Computed values

| Crystal | Space group | experimental value | Method | Result |
|---|---|---|---|---|
| Pt6HfGe4 | P-6m2 | - | PBEsol | volume 16.1 Å³ per atom |
| La2PdNiPb2 | P-6m2 | - | AM05 | density of states within about 0.2 eV of the Fermi level 0.635 states/eV per atom |
| RbVBr3 | P63/mmc | volume = 29.85 Å³/atom (diffraction) | PBEsol | volume 29.4 Å³ per atom |
| Ca3PbSe4 | Imma | - | HSE06 | density 4.912 g/cm³; mean distance to the nearest neighbour 2.975 Å; lattice constant a 6.017 Å; lattice constant b 6.019 Å; lattice constant c 24.02 Å |